DFT results

1. trigonal GaAl2B3N6 in P3m1, #156, under an applied pressure of 6 GPa: rev-vdW-DF2 DOS near E_F (about ±0.4 eV) 0.038 states/eV per atom
2. cubic ZrO2 in Fm-3m: PBEsol calculated direct band gap 3.752 eV [experiment: ZrO2 (monoclinic, P21/c): smallest direct gap 5.3 eV (electron energy loss spectroscopy)]
3. trigonal Hf2TiSe6 in P-3m1, #164, +2.4% (11-20) biaxial strain: PBEsol (remark: doubtful) DOS near E_F (about ±0.2 eV) 0.134 states/eV per atom
4. rhombohedral ScBN2 in R3, #146: r²SCAN+D3(BJ) volumetric mass density 2.985 g cm⁻³, mean nearest-neighbour distance 1.609 Å, unit-cell parameter a 4.956 Å, unit-cell parameter c 19.72 Å, mean bond length between the Sc site and its 3 nearest neighbours 2.044 Å